Calculations on orthorhombic Ti3Pt3Ge2Si (C222_1) with PET-MAD-S 1.6+D3(BJ) (machine-learned potential) yield an energy of formation of -1.0 eV/atom.
Calculations on 1T-HfSe2 (P-3m1) with rVV10 yield an elastic constant C33 of 43.44 GPa and an elastic constant C44 of 11.22 GPa.
Calculations on La2RuAlO6 (P4/mmm) with DFT (PBEsol) yield a density of states within about 0.2 eV of the Fermi level of 0.347 states/eV per atom.
Calculations on trigonal BeCd3S2Se2 (P3m1) (+0.5% (11-20) biaxial strain) with PW91 yield a mean electron mass of 0.13 m_e.
Calculations on tetragonal KCuO (I4/mmm) with DFT (r2SCAN) yield a density of 3.350 g/cm³, a mean distance to the nearest neighbour of 2.117 Å, a lattice constant a of 9.257 Å, a lattice constant c of 5.489 Å and a mean distance from the K site to its 4 nearest neighbours of 2.728 Å. Experimentally, it has a = 9.35, c = 5.44 Å (diffraction). Experimentally, KCuO (KAgO type, I-4m2) has a density of 3.32 g/cm³ (X-ray density).
Calculations on rhombohedral LiBiF4 (R-3m) with DFT (LDA) yield a shear modulus (Hill average) of 20.98 GPa, a Young's modulus (Hill average) of 56.19 GPa, an elastic constant C11 of 123.6 GPa, an elastic constant C12 of 78.90 GPa and an elastic constant C13 of 42.93 GPa.
With DFT (r2SCAN), we obtain for monoclinic ordered Ta0.6Nb0.4C (C2/m) a volume of 11 Å³/atom.
With DFT (r2SCAN), we obtain for S (P3121) an elastic constant C33 of 120.8 GPa, an elastic constant C44 of 4.20 GPa and a Poisson's ratio (Hill average) of 0.269. Experiment gives S (amorphous, glassy) a Poisson's ratio of 0.379 (273 K).
With DFT (PBEsol), we obtain for NiAs-type SnCu (uniaxial strain ∥ [0001]: -1.5%) a lattice constant a of 4.141 Å, a lattice constant c of 4.897 Å, a density of 8.321 g/cm³, a mean distance to the nearest neighbour of 2.567 Å, a shortest distance from Sn to its first shell of neighbours of 2.686 Å and a longest distance from Sn to its first shell of neighbours of 2.686 Å. Experiment gives unstrained SnCu (NiAs type, P63/mmc) a = 4.198, c = 5.096 Å.
Calculations on zinc-blende indium(III) phosphide (F-43m) with PBEsol+D3 yield a bulk modulus of 67 GPa. In experiments on it, the bulk modulus is 72.7 GPa.
With DFT (PBE), we obtain for rhombohedral MgCuGaAl3O8 (R3m) a largest spin moment on one atom of 0.601 μB.
With WC, we obtain for Zn2CdGa2GeO8 (Cm) a mean electron mass of 0.15 m_e.
Calculations on rutile HfO2 (P42/mnm) with DFT (PBEsol) yield a calculated smallest direct gap of 3.791 eV. In experiments on HfO2 (phase not stated), the smallest direct gap is 5.9 eV.
Calculations on gallium(III) antimonide-I (uniaxial strain ∥ [001]: -2.4%) with DFT (LDA) yield a lowest optical phonon at the zone centre (negative if imaginary) of 228.5 cm⁻¹.
With DFT (PBE), we obtain for trigonal Ga2AlP2As (P3m1) a volume of 22 Å³/atom.
Calculations on rhombohedral lithium bismuthate (R-3c) with SevenNet-0+D3(BJ) (machine-learned potential) yield a lowest optical phonon at the zone centre (negative if imaginary) of -182.2 cm⁻¹.
Calculations on an isolated sheet of lead dichloride with DFT (PBEsol) yield a calculated smallest direct gap of 3.549 eV.
Calculations on tetragonal Li2MgSn (P4/mmm) with DFT (PBE) (remark: doubtful) yield a mean Fermi velocity of 9.775 10⁵ m/s.
Calculations on ScInGa2O6 (Cm) with GW (G0W0@PBE) yield a calculated band gap of 3.3 eV.
Calculations on CuAu-type In0.5Ga0.5P with GW (G0W0@LDA) yield a calculated smallest direct gap of 1.315 eV. Experimentally, In0.5Ga0.5P (alloy, F-43m) has a band gap of 1.9 eV (298 K, direct, random alloy (disordered Ga/In)).
Calculations on monoclinic Zn3P2O8 (C2/c) (uniaxial strain ∥ [001]: +1.2%) with DFT (PBE) yield a longest distance from P to its first shell of neighbours of 1.584 Å and a mean transverse strain of -0.306 %.
Calculations on Zr3HfO8 (R-3m) with SevenNet-0 (machine-learned potential) yield a shear modulus (Hill average) of 96.10 GPa, a Young's modulus (Hill average) of 252.9 GPa, an elastic constant C11 of 350.0 GPa, an elastic constant C12 of 151.5 GPa, an elastic constant C13 of 185.3 GPa and an elastic constant C33 of 314.9 GPa.
With PET-OMat-S (machine-learned potential), we obtain for tetragonal TaNbWC3 (I4mm) an energy of formation of -0.3 eV/atom.
Calculations on In5Bi3 (I4/mcm) with PET-OMat-S (machine-learned potential) yield a volume of 30 Å³/atom.
With DFT (PBEsol), we obtain for an isolated sheet of NbS2Cl2 a mean in-plane Young's modulus of the sheet of 54.62 N/m.
Calculations on Al5As4Sb (I-4m2) (+1% biaxial strain in the (001) plane) with PET-MAD-S 1.6 (machine-learned potential) yield an energy relative to the unstrained cell of 1.440 meV/atom and a mean in-plane stress, positive in tension of 0.949 GPa.
Calculations on monoclinic ordered Hf0.5Zr0.25Ti0.25O2 (Pm) (uniaxial strain ∥ [001]: -3.6%) with hybrid DFT (HSE06) yield a calculated band gap of 4.7 eV.
Calculations on tetragonal ordered CsCl0.5Br0.5 (P4/mmm) (lattice fixed to that of Tl2ClBr) with DFT (PBE) yield a mean distance to the nearest neighbour of 3.420 Å and a mean distance from the Cs site to its 14 nearest neighbours of 3.671 Å.
With PET-MAD-S 1.6+D3(BJ) (machine-learned potential), we obtain for Na4AgF3Br2 (Immm) (+1% uniaxial strain along [010]) an energy relative to the unstrained cell of 0.322 meV/atom and a uniaxial stress, positive in tension of 0.567 GPa.
Calculations on monoclinic MgSnZn2O4 (C2/m) (at 12 gigapascals) with PBE+D3(BJ) yield a volume of 11 Å³/atom.
Calculations on tetragonal PdAu2Ag2Sb (P-4m2) ([110], [001] shear strain component = +4.5%) with DFT (PBE) yield a density of states within about 0.2 eV of the Fermi level of 0.411 states/eV per atom.
Calculations on trigonal GaAl2Sb3 (P3m1) with MACE-MPA-0 (machine-learned potential) yield a volume of 30 Å³/atom.